Computed values

Calculations on trigonal barium nitride (space group P-3m1) with DFT-PBEsol yield a DOS within ~0.2 eV of E_F of 0.604 states/eV per atom.

With DFT-HSE06, we obtain for K2Ti4O9 (space group C2/m) (-1.2% uniaxial strain along [010]) a calculated E_g of 4.96 eV. As measured, unstrained K2Ti4O9 (C2/m) has a band gap of 3.54 eV (optical absorption edge).